Simulation summary

| crystal | symmetry | case | theory | remark | calculated bandgap energy [eV] | experiment |
|---|---|---|---|---|---|---|
| cesium erbium zinc telluride (CsErZnTe3) | No. 63 | - | DFT-PBE | 4f levels left out | 1.40 | band gap = 2.12 eV (approximate value) |
| lanthanum oxytelluride | No. 139 | - | PBE0 | - | 3.44 | - |
| phosphorus pentaselenide | No. 14 | r2SCAN+rVV10 optimized structure | PBE0 | - | 2.68 | - |
| Ba3Bi2TeO9 | No. 165 | - | revPBE+D3 | - | 2.19 | - |
| Cs2Ba3(P2O7)2 | P212121 | - | BLYP | - | 4.61 | - |
| rock-salt CaTe | Fm-3m | on the r2SCAN+rVV10 structure | r²SCAN0 | - | 3.21 | optical gap = 4.1 eV |
| Tl2Te3 | Cc | on the r2SCAN+rVV10 structure | DFT-HSE06 | - | 0.73 | Tl2Te3 (C2/c): band gap = 0.7 eV (single crystal, conductivity and Hall effect) |
| Ba2V4Te3O18 | C2/c | on the r2SCAN structure | PBE0 | - | 4.94 | - |
| Pr2Te4O11 | C2/c | - | optB88-vdW | 4f levels left out | 3.23 | - |
| antimony sulfobromide | No. 62 | - | r²SCAN+rVV10 | - | 1.96 | optical gap = 2.2 eV (approximate, light absorption) |
| calcium zinc nitride (CaZn2N2) | No. 164 | using the r²SCAN-relaxed structure | HLE17 | - | 1.34 | band gap = 1.9 eV (crystalline CaZn2N2, powder, 300 K, optical absorption) |
| strontium aluminate | No. 4 | - | HSE06+D3 | - | 6.12 | band gap = 6.5 eV |
| GdAlO3 perovskite | Pnma | - | vdW-DF-cx | - | 3.38 | optical gap = 7.08 eV (host exciton energy) |
| CsNbB2O6 | No. 31 | using the r²SCAN-relaxed structure | G0W0@HSE06 | - | 6.19 | - |
| CaZnOS | P63mc | on the r2SCAN structure | an optimally tuned hybrid with spin-orbit coupling | - | 4.92 | band gap = 4.27 eV (powder, diffuse reflectance) |
| calcite-type vanadium borate | - | cell and ions relaxed in r2SCAN+U | G0W0@HSE06 with spin-orbit coupling | - | 3.60 | - |